Simulation summary

- cubic ScAgCuSn (#216): r²SCAN ΔHf -0.27 eV atom⁻¹
- Zn2SnGeP4 (I-4): HSE crystallographic density Dx 4.318 g/cm^3, mean NN distance 2.374 Å, a-axis lattice constant 5.571 Å, cell parameter along the c axis 11.05 Å, mean bond length at the Zn site for 4-fold coordination 2.393 Å
- rhombohedral Nb2NiAl3 (#166): GGA-PBEsol calculated band gap Eg 0.00 eV
- tetragonal FrRbK2OBr2 (#107): DSH calculated Eg (direct) 4.223 eV
- monoclinic ScSnO2 (#12): HSE calculated band gap Eg 0.00 eV
- Hg2Cd2Se3Te (P-4m2): r²SCAN average volume per atom 30.6 A^3/atom
- MgCdSn2P4 (I-4): optB88-vdW ΔHf -0.23 eV atom⁻¹
- Ga4InAl2N7 (R3m): PET-MAD-S 1.6 (machine-learned potential) (remark: without LO-TO splitting) top zone-centre optical mode 725 cm-1
- tetragonal Rb2ZrCl4Br2 (#139): r2SCAN+rVV10+SOC (remark: doubtful: it includes the strain energy of another functional's geometry) ΔHf -2.25 eV atom⁻¹
- orthorhombic Ba2WO5 (#62): r2SCAN-L calculated band gap Eg 2.99 eV [observed: band gap = 3.9 eV (powder, UV-vis diffuse reflectance)]
- hexagonal Mg3HgO4 (#187): GGA-PBEsol lowest optical phonon frequency at Γ (imaginary shown as negative) -161.9 cm-1
- tetragonal Ba4AuGa (#123): r²SCAN crystallographic density Dx 5.194 g/cm^3, mean NN distance 3.456 Å, a-axis lattice constant 4.094 Å, cell parameter along the c axis 15.56 Å, d_avg (Ba site to first-shell neighbours) 3.673 Å